Compound; Symmetry; System; measured; Functional; Result
litharge (OPb); -; +0.8% uniaxial strain along [100]; unstrained OPb (P4/nmm): smallest direct gap = 2.84 eV (300 K, optical absorption); HSE06; calculated smallest direct gap 3.273 eV
BiInO₄; Cmmm; +1.5% biaxial strain in the (001) plane; -; HSE06; "calculated smallest direct gap 0.903 eV; energy relative to the unstrained cell 4.398 meV/atom; mean in-plane stress, positive in tension 3.508 GPa"